First-principles data

| crystal | symmetry | system | theory | remark | result | experiment |
|---|---|---|---|---|---|---|
| phi-AgIn2 | I4/mcm | - | vdW-DF2 | - | density of states within about 0.4 eV of the Fermi level 0.494 states/eV per atom | - |
| HfZrN | P3m1 | - | DFT-HSE06 | - | calculated band gap 0.00 eV | - |
| (110)-oriented TaFeRhZn surface | F-43m | d_slab = 6.4 Å | DFT-r2SCAN | - | magnetic moment 0.42 μB per atom | - |
| Y4Ru2Ag | R-3m | - | r²SCAN+SOC | - | density of states within about 0.2 eV of the Fermi level 0.486 states/eV per atom | - |
| Cr4AlTe8 | F-43m | - | DFT-PBEsol | - | density of states within about 0.4 eV of the Fermi level 0.334 states/eV per atom; spin polarisation near the Fermi level 64.81 %; largest spin moment on one atom 2.927 μB | - |
| (110)-oriented BaPt2As surface | I-42d | d_slab = 7.3 Å | DFT-HSE06 | doubtful: it includes the strain energy of another functional's geometry | surface energy 0.81 J/m² | - |
| Fr2KCdF6 | I4/m | - | DFT-r2SCAN | - | lattice constant a 6.626 Å; lattice constant c 9.370 Å | - |
| Zr4CO | Pnc2 | neutral Zr vacancy (next to 1 C and 2 O), 24-atom simulation cell | DFT-r2SCAN | - | mean outward shift of the defect site's first shell of neighbours 0.086 Å; largest shift of a host atom 0.148 Å | - |
| Mn2AlB2 MAB phase | Cmmm | - | DFT-HSE06 | doubtful: it relaxed to a cell whose proportions differ from the given one's by over 8% | density of states within about 0.4 eV of the Fermi level 0.231 states/eV per atom; spin polarisation near the Fermi level -8.04 %; largest spin moment on one atom 3.333 μB | ordered moment = 0.71 μB (for Mn, at 1.6 K, by neutron diffraction) |
| (100)-oriented MnFe2Pt8 surface | C2/m | d_slab = 13.3 Å | vdW-DF2 | - | density of states within about 0.2 eV of the Fermi level 1.051 states/eV per atom; spin polarisation near the Fermi level -14.00 %; largest spin moment on one atom 3.623 μB | - |
| Sr2PtZn | Amm2 | - | DFT-PBEsol | - | density of states within about 0.4 eV of the Fermi level 0.543 states/eV per atom | - |
| La4RhGa3 | Pmm2 | Zr incorporated on the La sublattice (next to 7 Ga), substituted fraction x = 1/16 | DFT-PBEsol | - | density of states within about 0.4 eV of the Fermi level 0.945 states/eV per atom | - |
| wolframite-type MgMoO4 | P2/c | - | mBEEF | - | calculated widest gap near the Fermi level 3.003 eV; calculated gap between filled and empty levels 3.003 eV | MgMoO4 (C2/m): optical gap = 4.97 eV (the energy at which the edge's Urbach tails converge, from 100 to 500 K, by optical absorption, on a single crystal) |
| Ca2Au6Sb | - | film, in (10-10) orientation,, about 11 Å thick, orientation given in the ordered crystal's axes, with copper in place of the outermost gold | HSE12s | - | density of states within about 0.2 eV of the Fermi level 0.330 states/eV per atom | - |
| PbO2 (lead dioxide) | Pnma | Ir incorporated on the Pb sublattice, substituted fraction x = 1/8 | OFR2 | doubtful: it includes the strain energy of another functional's geometry | substitution energy 0.28 eV | - |
| ordered Sn0.5Ge0.5 | P21 | - | DFT-HSE06 | - | lattice constant a 6.313 Å; lattice constant b 6.369 Å; lattice constant c 7.658 Å; density 6.192 g/cm³; mean distance to the nearest neighbour 2.586 Å; β of the conventional cell 90.58 ° | - |
| Co2NiAl | I-4m2 | (100) surface, 7.3 Å film | DFT-PBEsol | - | mean distance to the nearest neighbour 2.390 Å; distance between the film's outermost nuclei 5.519 Å; shortest distance between two atoms 2.359 Å | - |
| SiP (silicon phosphide) | R3m | 2D sheet, 1-layer | rVV10 | - | ionization energy 6.09 eV | - |
| Zr2FeSi2 | P4/mbm | - | PET-OMat-S (machine-learned potential) | doubtful: the cell is unstable against strain in DFT | elastic constant C11 128.0 GPa; elastic constant C12 162.0 GPa; elastic constant C13 113.8 GPa; elastic constant C33 216.6 GPa; elastic constant C44 125.5 GPa | - |
| Sr4Mg2BiP3 | Cm | - | DFT-PBEsol | - | volume 28.3 Å³ per atom | - |
| MnTa2S6 | C2/m | - | HSE06+D3(BJ) | - | magnetic moment 0.12 μB per atom | - |
| CuGaAl | P4/nmm | (100) surface, 16.3 Å film | DFT-r2SCAN | - | mean distance to the nearest neighbour 2.473 Å; distance between the film's outermost nuclei 14.30 Å; shortest distance between two atoms 2.465 Å | - |
| NbNi4Al5 | P4/mmm | neutral Ni vacancy (site 1 of 2), 40-atom cell | DFT-PBEsol | - | density of states within about 0.4 eV of the Fermi level 0.419 states/eV per atom | - |
| Np2TaRh9 | P-3m1 | - | DFT (LDA) | - | formation energy -0.38 eV per atom | - |
| HfV3Al2C2 | P3m1 | Mo incorporated on the vanadium sublattice (site 3 of 3), substituted fraction x = 1/12 | DFT-PBEsol | - | density of states within about 0.4 eV of the Fermi level 0.505 states/eV per atom | - |
| rock salt yttrium nitride | - | Re incorporated on the Y sublattice, substituted fraction x = 1/16 | r²SCAN+D3(BJ) | doubtful: the cell's symmetry or starting geometry may have kept it from a lower structure | calculated gap between filled and empty levels 0.000 eV | - |
| (001)-oriented α-Sr2VO4 surface | - | d_slab = 6.3 Å | DFT-PBEsol | - | work function 1.77 eV | - |
| ordered Mg0.5Cd0.5Te | R3m | - | r²SCAN+D3(BJ) | - | calculated widest gap near the Fermi level 1.768 eV; calculated gap between filled and empty levels 1.768 eV | - |
| LaScZnIn | P42/mmc | - | DFT-PBEsol | - | formation energy -0.28 eV per atom | - |
| Hf6N5 | C2/m | neutral N vacancy (site 2 of 3), 33-atom simulation cell | DFT-HSE06 | - | density of states within about 0.4 eV of the Fermi level 0.297 states/eV per atom | - |
| VCr5 | Cmmm | neutral Cr vacancy (next to 8 Cr), 24-atom cell, V-rich | vdW-DF-C09 | doubtful: it includes the strain energy of another functional's geometry | formation energy 3.69 eV | - |
| (10-10)-oriented SrPdIn surface | P-62m | d_slab = 19.6 Å | DFT (LDA) | doubtful: it includes the strain energy of another functional's geometry | surface energy 0.91 J/m² | - |